## AlCOY (P6$_{3}$mc, No. 186)
vdW-DF2 results
computed band-gap energy: 1.5 eV

## Sc$_{2}$O$_{2}$S (scandium oxysulphide) (P-3m1, No. 164)
TM results
heat of formation: -3.2 eV atom⁻¹
experiment: Sc2O2S (hexagonal, P63/mmc): formation enthalpy = -1828 kJ/mol (298 K)

## BaCaGe$_{6}$Ir$_{2}$ (Amm2, No. 38)
HSE06 results
volume per atom: 20 Å³/atom

## CuSn4 (Ccce)
r²SCAN results
DOS within ~0.2 eV of E$_{F}$: 0.400 states/eV per atom

## AuSiSr (Pmma, No. 51)
PET-OMAD-S (machine-learned potential) results
bulk modulus: 62 GPa

## AlN$_{2}$Y (P2/m, No. 10), on the lattice of ScAlN2
AM05 results
remark: doubtful: the gap is so narrow that the bands may be crossed or inverted
computed E$_{g}$ (direct): 0.060 eV

## Al$_{2}$InN$_{4}$Sc (P-4m2, No. 115), at 10 GPa
PBEsol results
remark: without LO-TO splitting
maximum zone-center phonon frequency (no LO-TO splitting): 776 cm⁻¹

## B$_{2}$NiPt (Pmn2$_{1}$, No. 31), on the lattice of CoNiB2
PBEsol results
intrinsic resistivity at 300 K: 22 μΩ cm

## TaRu2Ge (Fm-3m)
HSE06 results
computed band-gap energy: 0.0 eV

## AlIrRhZn (F-43m, No. 216)
r2SCAN-L results
heat of formation: -0.7 eV atom⁻¹

## chalcopyrite copper aluminium disulphide (I-42d, No. 122), +2% uniaxial strain along [001]
mBEEF results
volume per atom: 19 Å³/atom
experiment: unstrained CuAlS2 (I-42d): volume = 18.57 Å³/atom (diffraction)

## Cu$_{4}$HfRu (F-43m, No. 216)
PBEsol results
lowest optical-branch frequency at the BZ center (negative for an imaginary mode): 116.0 cm⁻¹
electron-phonon mass enhancement parameter λ: 0.366
electron mean free path at 300 K: 2.968 nm

## RuNi (P3m1)
PBEsol results
volume per atom: 12 Å³/atom

## AlCu (P6/mmm, No. 191), +1.2% uniaxial strain along [1-100]
EAM (force field) results
lowest optical-branch frequency at the BZ center (negative for an imaginary mode): 92.44 cm⁻¹

## SSeZr (P3m1, No. 156)
r2SCAN+D3(BJ) results
heat of formation: -1.7 eV atom⁻¹

## Cs$_{4}$Li$_{2}$Na$_{2}$Se$_{3}$Te (Fmm2, No. 42), at 6 GPa
B3LYP results
remark: without LO-TO splitting
maximum zone-center phonon frequency (no LO-TO splitting): 333 cm⁻¹

## InGa6As5Sb2 (Imm2), +2% biaxial strain in the (001) plane
r²SCAN results
remark: without LO-TO splitting
maximum zone-center phonon frequency (no LO-TO splitting): 256 cm⁻¹

## Ca$_{2}$Pd (I4/mmm, No. 139)
PBEsol results
basal-plane resistivity scaling figure of merit (ρ$_{0λ}$): 20.48 10⁻¹⁶ Ω m²
product of resistivity and electron mean free path along the c direction: 15.87 10⁻¹⁶ Ω m²
Poisson's ratio from the Hill-averaged bulk and shear moduli: 0.272
polycrystalline longitudinal sound velocity: 3.818 km s⁻¹
polycrystalline transverse sound velocity: 2.137 km s⁻¹
elastic-constant Debye temperature T$_{D}$: 235.1 K

## CdHg$_{2}$S$_{2}$Te$_{2}$Zn (Cm, No. 8)
SOGGA11-X results
computed band-gap energy: 2.2 eV

## Ba$_{4}$O$_{8}$SnZr (Cmmm, No. 65)
LDA results
remark: doubtful: the cell and its end members may not have kept one structure
mixing energy relative to Ba$_{2}$ZrO$_{4}$ and Ba$_{2}$SnO$_{4}$ in the I4/mmm structure: -11.61 meV atom⁻¹

## Al$_{3}$CoCuNi (Amm2, No. 38)
HSE06 results
heat of formation: -0.2 eV atom⁻¹

## GaInO$_{7}$Zn$_{4}$ (P6$_{3}$/mmc, No. 194)
PET-OMat-S (machine-learned potential) results
volume per atom: 12 Å³/atom

## Al$_{2}$GaN$_{4}$Sc (R3m, No. 160)
LAK results
computed band-gap energy: 3.3 eV

## SSeZn$_{2}$ (R3m, No. 160), +1% biaxial strain in the (0001) plane
GLLB-SC results
computed band-gap energy: 2.6 eV

## RePt8 (I4/mmm)
HSE06 results
lowest optical-branch frequency at the BZ center (negative for an imaginary mode): 80.12 cm⁻¹

## Al$_{2}$Co (Cmcm, No. 63)
HSE12s results
elastic-constant Debye temperature T$_{D}$: 615.9 K

## Ca2La4Pd5Pt (I4/mmm)
PBEsol results
volume per atom: 23 Å³/atom

## Al$_{4}$CoIrTi$_{4}$ (P-1, No. 2)
optB86b-vdW results
DOS within ~0.4 eV of E$_{F}$: 0.846 states/eV per atom
degree of spin polarisation around E$_{F}$: -1.63 %
largest atomic spin magnetic moment: 0.487 μ_B

## ε-dititanium nitride
PET-OMAD-S (machine-learned potential) results
remark: without LO-TO splitting
maximum zone-center phonon frequency (no LO-TO splitting): 633 cm⁻¹

## AgCdCuSiTe$_{4}$ (I-4, No. 82), -1% biaxial strain in the (110) plane
r²SCAN results
lowest optical-branch frequency at the BZ center (negative for an imaginary mode): 32.79 cm⁻¹

## CdGeLi$_{2}$S$_{2}$Se$_{2}$ (C2, No. 5)
r²SCAN results
conduction-band effective mass: 0.23 m0

## Rb2CaCdF6 (Fm-3m)
r2SCAN+D3(BJ) results
heat of formation: -3.2 eV atom⁻¹